Simulation summary

According to PBEsol, PtB (I41/amd) (on the lattice of NiB) has a theoretical energy gap of 0.0 eV.
At the HISS level, Bi2O3 (Fdd2) shows a theoretical energy gap of 2.9 eV. Measurements on Bi2O3 (β) find a band gap of 2.75 eV (powder, particles about 150 nm).
At the GW (G0W0 from HSE06) level, Al₄As₂SeSn (I4̄2m) shows a theoretical energy gap of 1.7 eV.
According to r2SCAN, Ga₂TaTi₄V (I4/mmm) ((001) biaxial strain, ε = -1%) has a theoretical energy gap of 0.0 eV.
According to M06, GaNbO₄ (C2/m) has a theoretical energy gap of 6.0 eV.
According to PBEsol, Cu₂Pt (Fd3̄m) has a theoretical energy gap of 0.0 eV.
At the r2SCAN level, Cu2SnGeTe4 (Fmm2) (on the lattice of Na2SnGeTe4) shows a theoretical energy gap of 0.0 eV.
According to PBEsol, AgAl₂BaSi (I4mm) has a theoretical energy gap of 0.0 eV.
According to DD-PBE0, SSeW (Cm) has a theoretical energy gap of 1.4 eV. When SSeW (P3m1) is measured, the optical gap is 1.84 eV (film, 1 layer, photoluminescence band centre).
According to HISS, F₆PbTi (Fm3̄m) (uniaxial [001] strain of -1.5%) has a theoretical energy gap of 5.9 eV.
According to HSE06, AuPSr₂ (R3̄m) has a theoretical energy gap of 0.8 eV.
According to SCAN, ordered Cs₀.₅K₀.₅H (R3m) has a theoretical energy gap of 3.1 eV.
At the HSE06 level, Mg₂MoO₅ (Cmcm) shows a theoretical energy gap of 3.2 eV.
According to DD-r²SCANH, F₆GaLiRb₂ (Fm3̄m) has a theoretical energy gap of 12.6 eV.
According to HSE06, NSr (C2/m) has a theoretical energy gap of 0.0 eV.
At the HISS level, InTi₃Zn₂ (P4/mmm) shows a theoretical energy gap of 0.0 eV.
At the revTPSS level, ordered In₀.₄Al₀.₆P (R3m) shows a theoretical energy gap of 1.3 eV.
According to PBEsol+DMFT, TeTi₅ (Cmmm) (at 8 GPa) has a theoretical energy gap of 0.0 eV.
At the GW (G0W0 from PBE) level, AsNa₃ (P6₃/mmc) shows a theoretical energy gap of 0.7 eV.
According to HISS+SOC, ordered Al₀.₅Ga₀.₅P₀.₇₅As₀.₂₅ (P3m1) has a theoretical energy gap of 2.4 eV.
At the PBEsol level, GaHI (Immm) shows a theoretical energy gap of 1.8 eV.
According to HSE06, Ag₂MgSnTe₄ (P4̄2m) has a theoretical energy gap of 0.2 eV.
According to HISS, PbRb₂Sb₂ (Ibam) has a theoretical energy gap of 1.0 eV.
According to HSE06, CuNi₂Pt₂Ru₃ (Fmmm) ((001) biaxial strain, ε = -1%) has a theoretical energy gap of 0.0 eV.
According to PBEsol+D3(BJ), ordered In₀.₈Al₀.₂P₀.₈As₀.₂ (Imm2) ((010) biaxial strain, ε = +3%) has a theoretical energy gap of 0.4 eV.
At the sX-LDA level, Al₂LaSi₂ (P3̄m1) (using the MgAl₂Si₂ cell parameters) shows a theoretical energy gap of 0.0 eV.
According to HSEsol, LaFeMoC2 (I-4m2) has a theoretical energy gap of 0.0 eV.
According to DD-r²SCANH, N₂TiZn (I4̄2d) (using the ZnHfN₂ cell parameters) has a theoretical energy gap of 2.8 eV.
According to BLYP, NiPt₃ (Pmmm) (using the NiCu₃ cell parameters) has a theoretical energy gap of 0.0 eV.
According to HSE06, ScGaAl2N4 (Pmm2) (+1.5% biaxial strain in the (001) plane) has a theoretical energy gap of 3.8 eV.
At the B3PW91 level, ordered SrS₀.₅Se₀.₅ (P4/mmm) shows a theoretical energy gap of 3.7 eV.
According to r²SCAN0, ordered Mg₀.₅Hg₀.₅Se (C2/m) has a theoretical energy gap of 2.7 eV.